{"compound": "CoAu2Ag", "space_group": "C2/m", "system": "+1.6% uniaxial strain along [100], other dimensions held", "method": "revPBE", "magnetic moment per atom [μB/atom]": 0.45}
{"compound": "wurtzite AsB", "system": "(0001) biaxial strain, ε = -2.4%", "method": "GFN1-xTB (tight binding)", "E(ε) − E(0) [meV/atom]": 20.93, "average in-plane stress (tensile positive) [GPa]": -11.26}
{"compound": "CoPd3GeSi3", "space_group": "Pm", "method": "r²SCAN", "average DOS within approximately ±0.2 eV of the Fermi level [states/eV per atom]": 0.265}
{"compound": "cubic SrTiO3", "space_group": "Pm-3m", "system": "-1.5% biaxial strain in the (111) plane", "method": "rigid-ion Morse (force field)", "atomic volume [A^3/atom]": 11.8, "experiment": "unstrained SrTiO3 (Pm-3m): volume 11.91 Å³/atom (diffraction)"}
{"compound": "B2Fe2NiPd", "space_group": "Fmm2, orthorhombic", "system": "with the lattice vectors of Fe2CoNiB2", "method": "PBE", "average DOS within approximately ±0.2 eV of the Fermi level [states/eV per atom]": 0.715, "spin polarisation in the vicinity of the Fermi level [%]": -17.36, "maximum local spin moment [μB]": 1.819}
{"compound": "Si2GeSn", "space_group": "P3m1", "system": "-4.5% biaxial strain in the (0001) plane", "method": "PET-OMat-S (machine-learned potential)", "atomic volume [A^3/atom]": 23.7}
{"compound": "Hf3O8Ti", "space_group": "I-42m, tetragonal", "method": "SevenNet-l3i5 (machine-learned potential)", "remark": "without LO-TO splitting", "highest Γ-point phonon frequency [cm-1]": 717}
{"compound": "SeSn", "space_group": "Cmcm, orthorhombic", "method": "vdW-DF-C09", "remark": "doubtful", "hole effective mass (harmonic mean over directions) [m_0]": 0.142, "experiment": "SeSn (orthorhombic, Pnma): hole mass 0.15 m_e (density-of-states)"}
{"compound": "AuCoPtSn", "space_group": "F-43m, cubic", "method": "PBE", "magnetic moment per atom [μB/atom]": 0.42}
{"compound": "Rh", "space_group": "Fm-3m", "method": "SCAN", "average DOS within approximately ±0.2 eV of the Fermi level [states/eV per atom]": 1.257, "average band velocity magnitude at EF [10⁵ m/s]": 6.268}
{"compound": "high quartz (O2Si)", "system": "uniaxial ε_[1-100] = +1.5%, ε⊥ = 0", "method": "PBEsol", "E(ε) − E(0) [meV/atom]": 1.695, "σ (uniaxial, tension positive) [GPa]": 2.962}
{"compound": "B3GaN2P2", "space_group": "Cm, monoclinic", "method": "PBE+D3(BJ)", "average DOS within approximately ±0.2 eV of the Fermi level [states/eV per atom]": 0.151}
{"compound": "Na2O", "space_group": "Pn-3m, cubic", "method": "PBE+U", "remark": "without LO-TO splitting", "highest Γ-point phonon frequency [cm-1]": 413}
{"compound": "N4Ta3W3", "space_group": "P4mm, tetragonal", "system": "-1% uniaxial deformation along [110]", "method": "r²SCAN", "atomic volume [A^3/atom]": 11.6}
{"compound": "Cd2S2SeZn", "space_group": "P3m1, trigonal", "method": "PET-OMat-S (machine-learned potential)", "lowest optical phonon frequency at Γ (imaginary shown as negative) [cm-1]": 37.91}
{"compound": "GaIn3SSe3", "space_group": "P3m1, trigonal", "system": "(0001) biaxial strain, ε = -0.8%", "method": "PET-OMAD-S+D3(BJ) (machine-learned potential)", "atomic volume [A^3/atom]": 25.1}
{"compound": "MoFe2Al", "space_group": "I4/mmm", "system": "-1.5% biaxial strain in the (001) plane", "method": "r²SCAN", "average DOS within approximately ±0.4 eV of the Fermi level [states/eV per atom]": 0.567, "maximum local spin moment [μB]": 2.170, "E(ε) − E(0) [meV/atom]": 5.243, "average in-plane stress (tensile positive) [GPa]": -4.361}
{"compound": "AuCoGe2Mn2", "space_group": "P-6m2, hexagonal", "method": "PBE", "remark": "not the ground state", "magnetic moment per atom [μB/atom]": 1.13}
{"compound": "TiO2", "space_group": "P3221", "system": "-0.8% biaxial strain in the (0001) plane", "method": "GFN1-xTB (tight binding)", "lowest optical phonon frequency at Γ (imaginary shown as negative) [cm-1]": 29.97}
{"compound": "Ag6GaSb", "space_group": "Pmm2", "system": "-0.75% uniaxial strain along [100]", "method": "r²SCAN", "distance from Ag to its farthest first-shell neighbor [angstrom]": 3.212, "mean lateral strain ε_lat [%]": 0.310}
{"compound": "CdHgSe2", "space_group": "P3m1, trigonal", "method": "MACE-MPA-0 (machine-learned potential)", "atomic volume [A^3/atom]": 30.7}
{"compound": "ClH2NNa2", "space_group": "Pm, monoclinic", "method": "PET-OMat-S (machine-learned potential)", "atomic volume [A^3/atom]": 14.0}
{"compound": "EuH2", "space_group": "Pnma", "system": "-0.75% biaxial strain in the (001) plane", "method": "PBEsol", "lattice parameter a [angstrom]": 5.888, "b-axis length [angstrom]": 3.600, "c lattice constant [angstrom]": 6.936, "density [g cm⁻³]": 6.957, "nearest-neighbor distance averaged over all atoms [angstrom]": 2.344, "smallest first-neighbour distance of hydrogen [angstrom]": 2.284, "experiment": "EuH2 (Pnma): a = 6.239, b = 3.796, c = 7.196 Å (diffraction, on the paper's own axes)"}
{"compound": "Cu3Ni2", "space_group": "C2/m, monoclinic", "system": "(001) biaxial strain, ε = +2%", "method": "PBE", "E(ε) − E(0) [meV/atom]": 5.800, "average in-plane stress (tensile positive) [GPa]": 4.012}